When KLi<sub>2</sub>BO<sub>3</sub> [Amm2, orthorhombic] is calculated with r2SCAN, on the structure from PBEsol, the electronic permittivity in r2SCAN is 2.16.
When AgBiCdSe3 [C2/m] is calculated with r2SCAN+rVV10, the volume is 23.8 Å³/atom.
We ran DFT (r2SCAN) on TlBaO<sub>3</sub> [Imma, orthorhombic] and found that its formation energy is -1.49 eV/atom.
We ran r2SCAN+D4 on lanthanum oxide iodide [P4/nmm, tetragonal] and found that its net magnetic moment is 0.00 μB/atom.
We ran r2SCAN+rVV10 on Pd<sub>2</sub>PtSe<sub>2</sub>Br<sub>2</sub> [Immm, orthorhombic] and found that its net magnetic moment is 0.00 μB/atom.
We ran DFT (r2SCAN) on AuCrS2 [R-3m] and found that its mean electron effective mass is 0.65 m_e.
We ran DFT (r2SCAN) on TbSiBO<sub>5</sub> [P2<sub>1</sub>/c, monoclinic] and found that its density is 5.45 g/cm³ and its energy above competing phases is 1 meV/atom.
We ran DFT (PBEsol) on LaMo2Si2B [P4/mmm] and found that its mean linear thermal expansion at 300 K in the full quasi-harmonic approximation by PBEsol is 6.7 10⁻⁶/K and its share of the other modes' expansion at 300 K that stiffening modes cancel, by PBEsol is 0.0 %.
When Pd6Pt9P2 [R-3] is calculated with DFT (r2SCAN), the width of the hyperbolic range of photon energy is 0.00 eV, the chroma C* is 4, the lightness L* is 83, the redness a* is 1, the yellowness b* is 4 and the least plasma energy over polarisations is 3.10 eV.
We ran DFT (r2SCAN) on LaAcO2Te [Cmmm] and found that its volume is 23.6 Å³/atom.
When NaBaC<sub>8</sub> [Pmmm, orthorhombic] is calculated with r2SCAN+rVV10, the computed band gap is 0.00 eV.
When double perovskite Ba2CdWO6 [Fm-3m] is calculated with DFT (r2SCAN), the bulk modulus is 134 GPa.
We ran Boltzmann equation in PBEsol on ScGaSeS2 [Pmn21] (temperature: 300) and found that its mean lattice thermal conductivity at 300 K by the Boltzmann equation in PBEsol is 5.64 W/(m K).
We ran r2SCAN+rVV10 on MnTe [P63/mmc] and found that its volume is 24.2 Å³/atom. As measured, MnTe (Fm-3m) has a volume of 26.73 Å³/atom (diffraction).
When CsScIn4Te8 [C2/m] is calculated with r2SCAN+rVV10, the volume is 34.7 Å³/atom.
When Ca<sub>3</sub>C<sub>3</sub>S [P2<sub>1</sub>/m, monoclinic] (spin-unpolarized) is calculated with DFT (r2SCAN), the volume is 18.3 Å³/atom.